Simulation summary

PBE predicts that the neutral N vacancy (site 2 of 2) in β-Si3N4 (28 atoms per supercell) (remark: doubtful) has a theoretical widest gap near the Fermi level of 1.130 eV. As measured, undoped Si3N4 (amorphous) has a band gap of 5.0 eV (298 K). HSE06@PBE predicts that the neutral O vacancy (site 1 of 2) in Mg2ZnO3 in C2/m, #12 (36 atoms per supercell) has a theoretical widest gap near the Fermi level of 3.260 eV and a theoretical gap between filled and empty levels of 3.260 eV. GFN1-xTB (tight binding) predicts that Bi replacing Si (site 2 of 4) in ordered Ge0.2Si0.8C in R3m, #160 (sublattice concentration 1/16) has a theoretical widest gap near the Fermi level of 2.417 eV and a theoretical gap between filled and empty levels of 0.000 eV. HSE06@PBE predicts that a neutral O self-interstitial in WO2 in P63/mmc, #194 (24 atoms per supercell) has a theoretical widest gap near the Fermi level of 1.775 eV and a theoretical gap between filled and empty levels of 1.775 eV. PBE predicts that a neutral S-on-Hf antisite in HfSnSSe3 in P3m1 (24-atom cell) has a theoretical widest gap near the Fermi level of 0.558 eV and a theoretical gap between filled and empty levels of 0.558 eV. LDA predicts that GaAlO3 in R-3, #148 has a theoretical widest gap near the Fermi level of 4.065 eV and a theoretical gap between filled and empty levels of 4.065 eV. Experimentally, GaAlO3 (alloy, R-3c) has a band gap of 6.45 eV (film, XPS energy-loss onset). HSE06@PBE predicts that neutral interstitial O in ZnSe in I-4m2, #119 (32-atom supercell at +1.2% (001) epitaxial strain) has a theoretical widest gap near the Fermi level of 2.296 eV and a theoretical gap between filled and empty levels of 2.296 eV. Experiment gives ZnSe (F-43m) a band gap of 2.7 eV (p-type). r2SCAN predicts that Si replacing Ga (site 2 of 2) in LiCuGa2Se4 in I-4, #82 (sublattice concentration 1/8) has a theoretical widest gap near the Fermi level of 1.059 eV and a theoretical gap between filled and empty levels of 0.000 eV. PBE gives the neutral Zn vacancy in ZnTe in I-4m2, #119 (32-atom supercell at -1% (001) epitaxial strain) a theoretical widest gap near the Fermi level of 1.151 eV and a theoretical gap between filled and empty levels of 0.000 eV. In experiments on undoped ZnTe (zincblende, F-43m), the band gap is 2.3 eV. LDA+U predicts that macedonite (PbTiO3) has a theoretical widest gap near the Fermi level of 2.197 eV and a theoretical gap between filled and empty levels of 2.197 eV. PBE+D3(BJ) gives SnPtS4 in P2/m, #10 (-2.25% biaxial epitaxial strain on (001), i.e. {10-10} referred to the hexagonal parent cell) a theoretical widest gap near the Fermi level of 0.580 eV and a theoretical gap between filled and empty levels of 0.580 eV. HSE06 gives a neutral As vacancy (next to 1 Al and 3 Ga) in GaAl2PAs2 in P3m1 (24-atom cell) (remark: doubtful: a missing or small moment may come from starting with too little spin, or none) a theoretical widest gap near the Fermi level of 0.430 eV, a theoretical gap between filled and empty levels of 0.000 eV, a net spin moment of the cell of 0.000 μB and a largest spin moment on one atom of 0.000 μB. HSE06@PBE gives a neutral Ga-on-Al antisite in ordered Ga0.75Al0.25N in P-43m, #215 (32 atoms per supercell) a theoretical widest gap near the Fermi level of 3.528 eV and a theoretical gap between filled and empty levels of 3.528 eV. Experiment gives Ga0.75Al0.25N (alloy, amorphous) an optical gap of 4.1 eV (film, from transmission cutoff near 300 nm, UV-visible transmission). r2SCAN0 gives MoCr2Ge6 in C222, #21 a theoretical widest gap near the Fermi level of 1.758 eV and a theoretical gap between filled and empty levels of 1.758 eV. HSE06@PBE predicts that GeO2 in I41/amd has a theoretical widest gap near the Fermi level of 3.705 eV and a theoretical gap between filled and empty levels of 3.705 eV. Experimentally, GeO2 (rutile, P42/mnm) has a band gap of 4.6 eV. LDA gives P replacing Se (site 5 of 5) in ordered MoS0.75Se1.25 in P3m1, #156 (doped with 6.67% phosphorus) a theoretical widest gap near the Fermi level of 0.445 eV and a theoretical gap between filled and empty levels of 0.000 eV.